DFT results

r2SCAN predicts that Cs2CoVCl6 (Pmma) has a net magnetization of 0.00 μB/atom.

DD-r²SCANH with spin-orbit coupling gives LaHSe (P6₃/mmc) a computed band gap of 3.27 eV.

r2SCAN predicts that Ti₄Rh₅Sn₆ (R3̄m) has a net magnetization of 0.00 μB/atom.

r2SCAN gives YGa₂ (P6/mmm) an enthalpy of formation of -0.77 eV/atom. Experimentally, it has a formation enthalpy of -204 kJ/mol, or -0.706 eV per atom (give or take 0.024, by direct synthesis calorimetry).

r²SCAN+U gives Li2MnF4 (I4/mmm) a maximum local magnetic moment of 4.19 μB, a μ_0M_s of 0.00 T and an E(lowest non-FM order) − E(FM) of -26 meV per magnetic atom.

RPBE gives CaSe·2H₂O (P4mm) (compare: mixture) a RPBE band gap of 2.97 eV.

r²SCAN+U predicts that Mn₂VMoO₆ (P1) has a V/N of 10.9 Å³ per atom.

r²SCAN+U gives LiCrMo₂O₈ (C2/m) (element: Li) an average Li binding energy of 4.65 eV/atom, an average voltage for complete lithium deintercalation of 4.65 V, a Li-induced volumetric strain with respect to the empty framework of -3.1 %, an energy of the fully Li-extracted structure relative to competing phases of 82 meV per atom and a V_avg for complete Li removal of 4.65 V.

r²SCAN+U predicts that Sr₂NdFeO₅ (Ima2) has an enthalpy of formation of -2.89 eV/atom.

HSE06 gives Li₃Sc₂S₄Cl (R3̄m) a computed Eg^dir of 3.67 eV.

rev-vdW-DF2 gives TiCl₃ (titanium trichloride) (Pm3̄m) (remark: the magnetic order is undecided) a maximum local magnetic moment of 0.78 μB, a μ_0M_s of 0.11 T, a magnitude of the spin polarization at the Fermi level of 85 % and an E(lowest non-FM order) − E(FM) of 0.0 meV per magnetic atom.

r2SCAN gives calcium carbonate-IIIb (P1̄) a modulus of elasticity in shear of 31 GPa and an E of 80 GPa. As measured, CaCO3 (R-3c) has a Young's modulus of 88.3 GPa (polycrystal, pressed powder compact, 8 um particles, extrapolated to zero porosity, beam bending). As measured, CaCO3 (calcite, R-3c) has a shear modulus of 32 GPa.

r2SCAN predicts that BaLaTiMoO₆ (C2/m) has an enthalpy of formation of -3.13 eV/atom.

r²SCAN+rVV10 predicts that RbK4Cl5 (Cmmm) has a density of 1.99 g/cm^3, a formation energy with respect to competing phases of 44 meV per atom and a cohesive energy (E_coh) of 3.35 eV/atom.

PBE+U predicts that Ba₂MnFeO₅ (Aem2) has a maximum local magnetic moment of 3.64 μB, a μ_0M_s of 0.00 T and an E(lowest non-FM order) − E(FM) of -60 meV per magnetic atom.

r²SCAN+D4 gives C₅H₄Se₃ (Cmc2₁) an enthalpy of formation of 0.14 eV/atom.